Simulation summary

At the HSE06 hybrid DFT level, ZrTiAg (I4mm) (-2% uniaxial strain along [100]) (remark: without LO-TO splitting) shows an ω_max(Γ) of 258 cm^-1.

At the r2SCAN meta-GGA level, Cs₂ZrBr₅I (I4mm, no. 107) ((100) in-plane biaxial strain of -0.8%) (remark: without LO-TO splitting) shows an ω_max(Γ) of 225 cm^-1.

According to DFT (PBEsol), LiO (P-62m) (at 6 GPa) (remark: without LO-TO splitting) has an ω_max(Γ) of 934 cm^-1. In the lab, LiO (P63/mmc) at ambient pressure shows a highest zone-centre phonon of 790 cm⁻¹ (powder, Raman).

At the DFT (PBEsol) level, ScPt2Zn3 (P6/mmm) (+1% biaxial strain in the (0001) plane, other dimensions held) (remark: without LO-TO splitting) shows an ω_max(Γ) of 284 cm^-1.

According to DFT (PBEsol), distrontium cuprate (Immm, no. 71) ((001) in-plane biaxial strain of +1.2%) (remark: without LO-TO splitting) has an ω_max(Γ) of 499 cm^-1.

At the DFT (PBEsol) level, Bi2ScAlO6 (R-3) (remark: without LO-TO splitting) shows an ω_max(Γ) of 686 cm^-1.

According to PET-OMat-S (machine-learned potential), InB₄N₅ (Imm2, no. 44) (remark: without LO-TO splitting) has an ω_max(Γ) of 1099 cm^-1.

At the rev-vdW-DF2 level, CaBiS₂Br (C2/m, no. 12) (remark: without LO-TO splitting) shows an ω_max(Γ) of 293 cm^-1.

According to MACE-MPA-0 (machine-learned potential), LaLuCu₂O₂Se₂ (P4mm, no. 99) (remark: without LO-TO splitting) has an ω_max(Γ) of 439 cm^-1.

At the DFT (PBEsol) level, ordered RhBiSe₀.₇₅S₀.₂₅ (R3, no. 146) (+1.6% strain applied along the [112̄0] axis) (remark: without LO-TO splitting) shows an ω_max(Γ) of 287 cm^-1.

At the DFT (PBEsol) level, VAg2 (P6/mmm) (remark: not the ground state; doubtful; without LO-TO splitting) shows an ω_max(Γ) of 212 cm^-1.

According to HSE06+D3(BJ), Mo2S3Te (Pm) (remark: without LO-TO splitting) has an ω_max(Γ) of 468 cm^-1.

At the SevenNet-l3i5+D3(BJ) (machine-learned potential) level, Sr4ZnS5 (I4/mmm) (remark: without LO-TO splitting) shows an ω_max(Γ) of 373 cm^-1.

At the DFT (PBEsol) level, In₅Ga₂As₇ (I4̄m2, no. 119) (remark: without LO-TO splitting) shows an ω_max(Γ) of 247 cm^-1.

According to DFT-LDA, P2Se3 (P-3m1) (remark: without LO-TO splitting) has an ω_max(Γ) of 370 cm^-1.

At the r2SCAN meta-GGA level, wurtzite aluminum arsenide (P6₃mc, no. 186) (+1.2% strain applied along the [0001] axis) (remark: without LO-TO splitting) shows an ω_max(Γ) of 360 cm^-1. When unstrained AlAs (zinc blende, F-43m) is measured, the highest zone-centre phonon is 363 cm⁻¹ (Raman).